Calculated properties

[r²SCAN] orthoferrite FeO₃Tb: average volume per atom = 11 A^3/atom [observed: volume 11.39 Å³/atom (diffraction)]
[revPBE+D3] stibnite S₃Sb₂ (space group Pnma, no. 62): average volume per atom = 23 A^3/atom [observed: volume 24.25 Å³/atom (173 K, diffraction)]
[PBE+D3] monoclinic aluminum iodide (AlI₃) (space group P2₁/c, no. 14): average volume per atom = 40 A^3/atom [observed: volume 41.17 Å³/atom (diffraction)]
[r²SCAN] zinc telluride (ZnTe): average volume per atom = 29 A^3/atom [observed: volume 28.08 Å³/atom (diffraction)]
[LAK] rocksalt OSr: average volume per atom = 18 A^3/atom [observed: volume 17.18 Å³/atom (diffraction)]
[MS2] monoclinic Ga₂S₃: average volume per atom = 22 A^3/atom [observed: volume 21.34 Å³/atom (294 K, diffraction)]
[r²SCANh] kesterite-type Cu₂GeSe₄Zn: average volume per atom = 22 A^3/atom [observed: Cu2GeSe4Zn (I-42m): volume 21.73 Å³/atom (diffraction)]
[PBEsol] FeB-type PtY (space group Pnma, no. 62): average volume per atom = 21 A^3/atom
[HSE06+D3] YbAl2 (space group Fd-3m): average volume per atom = 20 A^3/atom
[LAK] B2 PdSc: average volume per atom = 19 A^3/atom [observed: volume 17.69 Å³/atom (diffraction)]
[RPBE] BaAl4Se7 (space group Pc): average volume per atom = 29 A^3/atom [observed: volume 25.32 Å³/atom (93 K, diffraction)]
[rev-vdW-DF2] orthorhombic Ba₃ClO₁₀P₃ (space group Pca2₁, no. 29): average volume per atom = 17 A^3/atom [observed: volume 16.64 Å³/atom (293 K, diffraction)]
[r²SCAN] SrMg3SiN4 (space group I41/a): average volume per atom = 13 A^3/atom [observed: volume 12.40 Å³/atom (293 K, diffraction)]
[PBE0] Tl2Hg3Se4 (space group C2/c): average volume per atom = 31 A^3/atom [observed: volume 27.26 Å³/atom (293 K, diffraction)]
[SCAN] α-F₂HK: average volume per atom = 13 A^3/atom [observed: volume 13.68 Å³/atom (diffraction)]
[r²SCANh] orthorhombic barium thorium selenide (Ba₃ThSe₇) (space group Imm2, no. 44): average volume per atom = 32 A^3/atom
[vdW-DF3-opt2] monoclinic EuKS₄Si (space group P2₁, no. 4): average volume per atom = 25 A^3/atom [observed: volume 24.64 Å³/atom (170 K, diffraction)]
[SCAN] fcc Ir (space group Fm-3m): average volume per atom = 14 A^3/atom [observed: volume 14.15 Å³/atom (diffraction)]
[B3LYP] hexagonal barium iron oxide (BaFe₁₂O₁₉) (space group P6₃/mmc, no. 194): average volume per atom = 11 A^3/atom [observed: volume 10.75 Å³/atom (diffraction)]
[rev-vdW-DF2] α-BeO₄S: average volume per atom = 12 A^3/atom [observed: volume 11.59 Å³/atom (diffraction)]
[LAK] L21 Co₂FeSi: average volume per atom = 11 A^3/atom
[revPBE] A15 AuTi₃: average volume per atom = 17 A^3/atom [observed: volume 16.54 Å³/atom (diffraction)]
[r²SCAN] wurtzite-derived N₃PZn₂: average volume per atom = 10 A^3/atom
[PBE] monoclinic gallium tin selenide (Ga₄SnSe₇) (space group Pc, no. 7): average volume per atom = 28 A^3/atom [observed: volume 26.25 Å³/atom (293 K, diffraction)]
[LAK] orthorhombic Ba₃Er₂P₄S₁₆ (space group Pbcn, no. 60): average volume per atom = 26 A^3/atom [observed: volume 24.56 Å³/atom (293 K, diffraction)]
[r²SCAN+D3] L12 Cu₃Pt: average volume per atom = 12 A^3/atom
[MACE-MPA-0 (a learned potential that was trained on PBE), at its own relaxed structure and not DFT's] hexagonal V-Co compound VCo₃ (space group P6₃/mmc, no. 194): average volume per atom = 11 A^3/atom [observed: VCo3 (P6/mmm): volume 11.21 Å³/atom (diffraction)]
[r²SCANh] alpha-Li₃N: average volume per atom = 11 A^3/atom [observed: volume 11.36 Å³/atom (diffraction)]
[LDA] cubic Laves phase GdIr₂: average volume per atom = 17 A^3/atom [observed: volume 17.93 Å³/atom (diffraction)]
[HSE06+D3] MnGeO3 (space group Pbca) (remark: D3 may have made this false): average volume per atom = 12 A^3/atom [observed: volume 12.07 Å³/atom (diffraction)]
[PBE+D3] hexagonal Zr-Ir-Sn compound ZrIrSn (space group P6̄2c, no. 190): average volume per atom = 19 A^3/atom [observed: ZrIrSn (P-62m): volume 18.88 Å³/atom (diffraction)]
[SCAN] Ba4Ru3O10 (space group Cmce): average volume per atom = 15 A^3/atom